First-principles data

Ge4S5Se3, sheet / HSE06 (remark: doubtful: the step to a band edge, which was taken from another method's bands, may not hold here) / calculated bandgap energy 0.63 eV
CdInGaO$_{4}$ [No. 74] / HSE06@PBE / calculated bandgap energy 2.45 eV
InGaAl2P4 [R3m] / GW (G₀W₀@PBE) / calculated bandgap energy 1.93 eV
Sc$_{2}$YAlN$_{4}$ [No. 47] / SCAN / calculated bandgap energy 0.63 eV
GeSiC$_{2}$ [No. 122], (110) surface plane, 11.1 Å film with H-terminated surfaces / r2SCAN / calculated bandgap energy 2.38 eV
barium metatantalate [No. 55], (100) surface plane, film thickness 6.1 Å / LDA / calculated bandgap energy 2.77 eV; vs measured: bulk BaTa2O6 (orthorhombic): band gap = 4.1 eV
β-gallium selenide [No. 194], two-dimensional crystal, 4 ML / MS2 / calculated bandgap energy 1.58 eV; vs measured: GaSe (P63/mmc): optical gap = 3.3 eV (nanostructure, 1 layer, cathodoluminescence)
Sc3AlN4 [C2/m] / HSEsol / calculated bandgap energy 1.31 eV
In$_{4}$Al$_{2}$PAs$_{5}$ [No. 8] / HSE06 / calculated bandgap energy 1.25 eV
YAuPb [No. 216], (110) surface plane, film thickness 9.5 Å / PBE / calculated bandgap energy 0.00 eV
Mg2CdZnO4 [P3m1], (11-20) surface, 6.6 Å film / LDA / calculated bandgap energy 1.77 eV
Janus PtSSe / PBE+D3(BJ) / calculated bandgap energy 0.00 eV